DFT results

Ge2O6Si (Cm, no. 8); r2SCAN+rVV10; cell volume per atom 10.8 Å^3/atom
SrCu2ZnOSe2 (C2), no spin; DFT-r2SCAN; cell volume per atom 17.6 Å^3/atom
Mn3O5 (C2/c, no. 15); r2SCAN+U+rVV10; cell volume per atom 10.1 Å^3/atom
Br5CsTl4 (P4/m, no. 83); DFT-PBE; cell volume per atom 35.4 Å^3/atom
CdHgK (Ima2, no. 46); DFT-r2SCAN; cell volume per atom 31.1 Å^3/atom
Ac2AlO6Ti (C2/m, no. 12); r2SCAN+U; cell volume per atom 12.3 Å^3/atom
CaPb2TeO6 (R-3); DFT-HSE06; cell volume per atom 14.4 Å^3/atom
LaF3 (lanthanum fluoride) (P6_3/mmc, no. 194); r2SCAN+rVV10; cell volume per atom 13.6 Å^3/atom [experimental value: volume 13.70 Å³/atom (diffraction)]